Computed values

Task: estimate the PET-OMat-S (machine-learned potential) result for Ge9N16Si3 (space group P1) (remark: doubtful: the cell isn't fully relaxed).
Answer: volume per atom 12 Å3/atom

Q: What does rigid-ion Morse (force field) give for GeO6Si2 (space group C2)?
A: The volume per atom is 14 Å3/atom.

Q: What does PBE+D3(BJ) give for LaYTe6 (space group Amm2)?
A: The volume per atom is 30 Å3/atom.

Task: estimate the MACE-MPA-0+D3(BJ) (machine-learned potential) result for AlGa3O6 (space group Cm).
Answer: volume per atom 10 Å3/atom

Q: What does DFT (PBEsol) give for C2SiW (space group R3m)?
A: The volume per atom is 12 Å3/atom.

Task: estimate the PET-MAD-S 1.6+D3(BJ) (machine-learned potential) result for CaMgF4 (space group Pmmn).
Answer: volume per atom 12 Å3/atom

Task: estimate the DFT (PBEsol) result for BiCl3 (space group Pm-3m).
Answer: volume per atom 39 Å3/atom
As measured, BiCl3 (Pna21) has a volume of 27.58 Å³/atom (diffraction).

Q: What does optB88-vdW give for α-Sn (space group Fd-3m)?
A: The volume per atom is 37 Å3/atom.
Experimentally, Sn (Fd-3m) has a volume of 34.19 Å³/atom (diffraction).

Q: What does SevenNet-0 (machine-learned potential) give for Mg2N4SiSn (space group I-4)?
A: The volume per atom is 13 Å3/atom.

Q: What does DFT (PBEsol) give for Ag2Au3In5 (space group Pm)?
A: The volume per atom is 21 Å3/atom.

Q: What does rev-vdW-DF2 give for C4GeSi3 (space group P3m1)?
A: The volume per atom is 11 Å3/atom.

Q: What does PET-OMat-S (machine-learned potential) give for B2 HfCo (space group Pm-3m)?
A: The volume per atom is 16 Å3/atom.
In the lab, it shows a volume of 15.84 Å³/atom (diffraction).

Task: estimate the SevenNet-0 (machine-learned potential) result for Ba2S6TiV (space group P-3m1).
Answer: volume per atom 23 Å3/atom

Q: What does DFT (r2SCAN) give for CdHgTe3Zn (space group Imm2)?
A: The volume per atom is 33 Å3/atom.

Q: What does DFT (r2SCAN) give for Ba2ClF2I (space group P4mm)?
A: The volume per atom is 27 Å3/atom.

Q: What does PET-OMat-S (machine-learned potential) give for hexagonal NbSi2?
A: The volume per atom is 15 Å3/atom.
Experiment gives it a volume of 14.60 Å³/atom (diffraction).